Simulation summary

With HSE, we obtain for ordered Ge$_{0.5}$Si$_{0.5}$H [P2$_{1}$3] a computed E$_{g}$^dir of 3.76 eV.
Calculations on NiHf2O6 [P-1] with r2SCAN+U yield a computed E$_{g}$^dir of 0.43 eV.
With HSEsol, we obtain for In$_{4}$C$_{4}$PH$_{12}$ClF$_{12}$ [F$\bar{4}$3m] a computed E$_{g}$^dir of 0.69 eV, a bandgap calculated with spin–orbit coupling (SOC) of 0.56 eV, a mass density of 3.68 g/cc and an energy relative to competing phases of 68 meV/atom.
Calculations on Ca$_{2}$RuO$_{3}$(OH)$_{3}$ [R3] with HSE yield a computed E$_{g}$^dir of 3.07 eV.
With HSE, we obtain for AgCuGa2Se4 [I-4] a computed E$_{g}$^dir of 1.31 eV.
Calculations on GaSi$_{3}$N$_{5}$ [Pm] with r²SCAN yield a computed E$_{g}$^dir of 1.63 eV.
Experiment gives CaAl2S4 (Fddd) a band gap of 4.63 eV (single crystal, 300 K, optical energy gap). Calculations on calcium thioaluminate (CaAl$_{2}$S$_{4}$) [Pc] with r2SCANh yield a computed E$_{g}$^dir of 4.97 eV, a mass density of 2.21 g/cc and an energy relative to competing phases of 67 meV/atom.
Calculations on CuZr2N3 [R3m] with HSE yield a computed E$_{g}$^dir of 2.70 eV.